formula, space group, system, theory, remark, result, experimental value
intermetallic MnFe2Co, Imm2, -, PBE, -, net moment 2.03 μB/atom, -
potassium silver vanadium sulfide K2AgVS4, Fddd, -, PBEsol, -, computed band gap 1.24 eV, -
half-Heusler titanium nickel tin, F-43m, -, LDA, without LO-TO splitting, top optical phonon 264 cm-1, highest zone-centre phonon = 255 cm⁻¹ (Raman spectroscopy)
ZnO, P4/mmm, "+2.4% biaxial strain in the (001) plane, other dimensions held", rVV10, -, "energy relative to the unstrained cell 23.04 meV/atom; mean in-plane stress, positive in tension 10.01 GPa", -
delafossite silver chromite, R-3m, -, PBEsol, not the ground state; doubtful: it includes the strain energy of another functional's geometry, energy of formation -1.42 eV/atom, -
gallium aluminum nitride Ga3AlN4, P-43m, +1% [111] uniaxial strain, optB88-vdW, -, computed band gap 2.32 eV, "Ga3AlN4 (alloy, P63mc): band gap = 3.95 eV (film, 106 nm, 300 K, spectroscopic ellipsometry)"
magnesium germanium nitride (MgGeN2), P3m1, -1.6% [0001] uniaxial strain, PBE+D3, -, computed smallest direct gap 0.192 eV, "MgGeN2 (Pna21): band gap = 4.28 eV (film, optical transmittance)"
barium calcium zirconium oxide BaCaZr2O6, Pm, -, PBE, doubtful: it includes the strain energy of another functional's geometry, energy of formation -3.22 eV/atom, -
GeBiSbSe4, I-4m2, -, PBEsol, -, volume 26.0 Å³/atom, -
Ni4AuCuSn2, R-3m, -, r2SCAN, -, density of states within about 0.2 eV of the Fermi level 0.473 states/eV per atom, -
vanadium bismuth nitride V6BiN2, P312, -, r2SCAN, -, density of states within about 0.2 eV of the Fermi level 0.824 states/eV per atom, -
TaSi2CGe2, P3m1, -, r2SCAN, -, density of states within about 0.2 eV of the Fermi level 0.312 states/eV per atom, -
Cd3SSeTe, Imm2, on the lattice of Hg3SSeTe, r2SCAN, -, mean distance to the nearest neighbour 2.667 Å; mean distance from the Cd site to its 4 nearest neighbours 2.704 Å, -
TiIrCo2, P4/mmm, +0.5% biaxial strain in the (110) plane, optB88-vdW, -, density of states within about 0.2 eV of the Fermi level 1.122 states/eV per atom; mean Fermi velocity 2.986 10⁵ m/s, -
intermetallic HfPd4AuZn2, R-3m, -, PBE, -, density of states within about 0.2 eV of the Fermi level 0.506 states/eV per atom, -
intermetallic RuIrCo, Imm2, -, PBEsol, -, density of states within about 0.2 eV of the Fermi level 1.142 states/eV per atom; mean Fermi velocity 3.790 10⁵ m/s; spin polarisation near the Fermi level -18.66 %; largest spin moment on one atom 0.926 μB, -
titanium platinum nickel silicide Ti2PtNiSi4, Pm, -, PET-OMat-S (machine-learned potential), -, volume 14.9 Å³/atom, -
indium gallium aluminum oxide InGa2AlO6, Cm, "under biaxial strain of +1.6% in the (001) plane, other dimensions fixed", HSE06@PBE, -, computed band gap 3.83 eV, -
cadmium mercury telluride Cd3HgTe4, P-43m, -, Stillinger-Weber (force field), -, bulk modulus 43 GPa, -
scandium bismuth aluminum oxide Sc2BiAlO6, P-6m2, -, SCAN, -, volume 12.9 Å³/atom, -
HfSeTe, Cm, "Cm configuration, 54% heteroatomic pairs", r2SCAN, doubtful: it includes the strain energy of another functional's geometry, energy of formation -1.24 eV/atom, -
Al2NP, P3m1, -2% biaxial strain in the (0001) plane, PBEsol+D3(BJ), -, volume 14.3 Å³/atom, -
hafnium zirconium tin oxide HfZrSnO6, P3m1, at p = 5 GPa, r²SCAN+rVV10, -, mean electron mass 0.71 m_e, -
Ga3Al3N5As, Cm, -, PBE+D4, -, density of states within about 0.4 eV of the Fermi level 0.048 states/eV per atom, -